With PBEsol, we obtain for the point defect S_N (next to 2 Al and 4 Ga) in aluminum gallium nitride Al2GaN3 (space group I4/mmm) (sublattice concentration 1/15) a theoretical largest energy gap near the Fermi level of 1.649 eV and a theoretical HOMO-LUMO energy gap ΔEHL of 0.000 eV. In the lab, Al2GaN3 (alloy, P63mc) shows a band gap of 4.87 eV (film, optical transmittance and reflectance).
With HSE06@PBE, we obtain for a neutral Si-on-Sn antisite in SnSiO4 (space group Cmmm) (24-atom cell) a theoretical largest energy gap near the Fermi level of 3.576 eV and a theoretical HOMO-LUMO energy gap ΔEHL of 3.576 eV.